According to r2SCAN, Ga2AlSbAs2 [P3m1, No. 156] has a volume of 24.9 Å³/atom. At the PBE level, HfTi2VSe8 [P2, No. 3] shows a density of states within about 0.4 eV of the Fermi level of 0.417 states/eV per atom, a spin polarisation near the Fermi level of 59.69 % and a largest spin moment on one atom of 1.174 μB. According to r2SCAN, alpha-Mg3Sb2 (remark: without LO-TO splitting) has a highest zone-center phonon frequency of 251 cm-1. According to PBE, Pb3HfSn2O9 [Cmmm, No. 65] has a mean electron effective mass of 0.36 m_e. At the PBEsol level, ZrIn3 [Pm-3m] shows a density of 8.285 g/cm³, a mean distance to the nearest neighbour of 3.137 Å, a lattice constant a of 4.436 Å and a mean distance from the In site to its 12 nearest neighbours of 3.137 Å. According to PBE, CaMgSi [Pnma, No. 62] has a lattice constant a of 7.464 Å, a lattice constant b of 4.442 Å, a lattice constant c of 8.295 Å, a density of 2.233 g/cm³, a mean distance to the nearest neighbour of 2.860 Å and a shortest distance from Si to its first shell of neighbours of 2.745 Å. Experiment gives it a = 7.482, b = 4.432, c = 8.313 Å (on the paper's own axes). According to PBEsol, HfTi2TaO8 [Imm2] has a volume of 11.3 Å³/atom. At the r2SCAN level, MnS2 [Pa-3, No. 205] shows a density of states within about 0.4 eV of the Fermi level of 0.310 states/eV per atom, a spin polarisation near the Fermi level of -95.82 % and a largest spin moment on one atom of 1.151 μB. In experiments on MnS2 (pyrite, Pa-3), the ordered moment is 5 μB (for Mn). According to PBE, LaLuAl2O6 [R32, No. 155] has a volume of 10.7 Å³/atom. At the LDA (VWN) level, B2 CoAl shows a density of states within about 0.2 eV of the Fermi level of 0.461 states/eV per atom and a mean Fermi velocity of 3.125 10⁵ m/s. At the SevenNet-0 (machine-learned potential) level, CdMgPt4 [P-6, No. 174] shows a lowest optical phonon at the zone centre (negative if imaginary) of 54.48 cm⁻¹. At the LDA level, SrCaZrMnO6 [Pmmm] shows a calculated band gap of 0.00 eV. According to PBEsol, HfZr3O8 [Cmmm, No. 65] (keeping the HfTi3O8 lattice) has a calculated band gap of 3.94 eV. At the PBEsol level, Hg3STe2 [P3m1, No. 156] (uniaxial strain ε = -0.75% along [0001]) shows a mean transverse strain of 0.239 %. According to HSE06, K2HF [P4/mmm, No. 123] (biaxially strained by +1% in the (110) plane) has a calculated band gap of 5.16 eV. According to revTPSS, SrCaSTe [R3m, No. 160] has a mean electron effective mass of 0.38 m_e. According to PBEsol, D019 Fe3Sn (spin-restricted) has a density of states within about 0.2 eV of the Fermi level of 3.093 states/eV per atom. According to rev-vdW-DF2, BP [P6_3/mmc, No. 194] (remark: doubtful) has a shear modulus (Hill average) of 47.84 GPa, a Young's modulus (Hill average) of 117.3 GPa, an elastic constant C11 of 400.8 GPa, an elastic constant C12 of 110.9 GPa, an elastic constant C13 of -0.64 GPa and an elastic constant C33 of 29.24 GPa. As measured, BP (F-43m) has a shear modulus of 157 GPa (polycrystal, derived from nanoindentation modulus and X-ray bulk modulus) and a Young's modulus of 324 GPa. At the PBEsol+D3(BJ) level, CsCl-type CsI (under 8 GPa) shows a mean electron effective mass of 0.37 m_e. In experiments on CsI (CsCl type, Pm-3m) at ambient pressure, the electron mass is 0.96 m_e (polaron mass). At the LDA level, KLaTi2O6 [P4/mmm] (+1% biaxial strain in the (001) plane) shows a volume of 11.6 Å³/atom. At the SevenNet-l3i5 (machine-learned potential) level, Sr2SnPbO6 [P4/mmm, No. 123] (remark: without LO-TO splitting) shows a highest zone-center phonon frequency of 663 cm-1. According to r2SCAN, SnGeSiTe6 [Cc] has a mean distance from the Te site to its first shell of neighbours of 2.592 Å. At the PET-MAD-S 1.6 (machine-learned potential) level, BaAl4 [I4/mmm, No. 139] ((001) biaxial strain, ε_∥ = +4.5%, ε_⊥ = 0) shows an energy relative to the unstrained cell of 32.24 meV/atom and a mean in-plane stress, positive in tension of 4.431 GPa. At the vdW-DF level, TiNbO4 [I-4m2, No. 119] (biaxially strained by +2.4% in the (001) plane) shows a density of states within about 0.2 eV of the Fermi level of 0.713 states/eV per atom, an energy relative to the unstrained cell of 15.68 meV/atom and a mean in-plane stress, positive in tension of 6.004 GPa.